DFT results

* MnCu2Al3 (Cmmm): HISS (remark: doubtful: it relaxed to a cell whose proportions differ from the given one's by over 8%) volume 14.1 A^3/atom
* NbLaPb$_2$O$_6$ (I4/m, #87): DFT-PBEsol volume 15.1 A^3/atom
* Sn$_2$Ti (I4/mcm, #140): hybrid DFT (HSE06) volume 22.5 A^3/atom
* CdPbF6 (R-3): hybrid DFT (HSE06) (remark: doubtful: it relaxed to a cell whose proportions differ from the given one's by over 8%) volume 17.8 A^3/atom
* LaAuNiZn (R3m): DFT (r2SCAN) volume 20.2 A^3/atom
* GaYCO (R$\bar{3}$m, #166): SevenNet-l3i5+D3(BJ) (machine-learned potential) volume 13.6 A^3/atom
* baddeleyite-type NbNO (P21/c): PET-OMAD-S (machine-learned potential) volume 10.6 A^3/atom [measured: volume = 10.65 Å³/atom (diffraction)]
* Y$_3$N$_2$ (R$\bar{3}$m, #166): DFT (r2SCAN) volume 18.5 A^3/atom
* In$_3$WNb$_2$Hf$_6$ (Cmmm, #65): DFT (r2SCAN) volume 20.6 A^3/atom
* CaGe$_2$O$_5$ (P$\bar{1}$, #2), (100)-plane biaxial strain: -1%: DFT-PBEsol volume 11.2 A^3/atom [measured: unstrained CaGe2O5 (P-1): volume = 11.35 Å³/atom (diffraction)]
* Al$_2$InZn$_2$ (I4/mmm, #139): MS-B86bl volume 18.5 A^3/atom
* HfCl$_2$I$_2$ (P2/c, #13): r2SCAN+D3(BJ) volume 35.1 A^3/atom
* Au$_2$Mn (I4/mmm, #139): hybrid DFT (HSE06) volume 17.1 A^3/atom
* SnNiScLi (F$\bar{4}$3m, #216): WC volume 15.4 A^3/atom
* monoclinic As2Se3 (P21/c), -1% uniaxial strain along [001]: r2SCAN+rVV10 volume 26.1 A^3/atom [measured: unstrained As2Se3 (P21/c): volume = 25.93 Å³/atom (diffraction)]
* NbTlNa$_2$O$_4$ (I$\bar{4}$2m, #121), (001)-plane biaxial strain: -2%: r2SCAN+D3(BJ) volume 16.1 A^3/atom
* InAl3As2Sb2 (R3m), -1.5% biaxial strain in the (0001) plane: r2SCAN+SOC volume 26.9 A^3/atom
* CdBeO$_2$ (I$\bar{4}$2d, #122), under 3 GPa pressure: DFT (r2SCAN) volume 10.2 A^3/atom
* InGa$_3$P$_3$Bi (R3m, #160): r2SCAN+SOC volume 24.3 A^3/atom
* Ti4TaCu3 (P4/mmm): SG4 volume 14.8 A^3/atom
* Al$_2$InNiIr$_2$Ti$_3$ (Amm2, #38): hybrid DFT (HSE06) volume 15.2 A^3/atom
* MoLaRa$_2$O$_6$ (Fm$\bar{3}$m, #225): r2SCAN-L volume 16.5 A^3/atom
* Ti4GaAlN2 (P-6m2): DFT (r2SCAN) volume 13.0 A^3/atom
* magnesium aluminium oxide (Cmcm, #63), uniaxial strain ε = +2.25% along [100]: DFT-PBEsol volume 8.7 A^3/atom [measured: unstrained MgAl2O4 (Fd-3m): volume = 9.45 Å³/atom (diffraction)]
* gallium(III) antimonide (P4$_2$/mnm, #136): vdW-DF-C09 volume 31.0 A^3/atom
* Ag2Cu3Ge (R-3m): DFT (LDA) volume 13.4 A^3/atom
* BSi$_2$P (I$\bar{4}$2d, #122), under 6 GPa pressure: PBEsol+D3 volume 14.6 A^3/atom
* ZnNiPdCa$_2$ (Imm2, #44), under 10 GPa pressure: r2SCAN+rVV10 volume 17.7 A^3/atom
* SnIn$_2$Cu$_4$Au (Pmm2, #25): DFT (r2SCAN) volume 18.1 A^3/atom
* CuSrSF (P4/nmm, #129): r2SCAN+SOC volume 16.8 A^3/atom [measured: volume = 16.94 Å³/atom (diffraction)]
* La$_4$Se$_3$SCl$_4$ (Pm, #6): HISS+SOC volume 24.8 A^3/atom
* SnTiBa$_2$S$_6$ (Fm$\bar{3}$m, #225): DFT-PBEsol volume 23.2 A^3/atom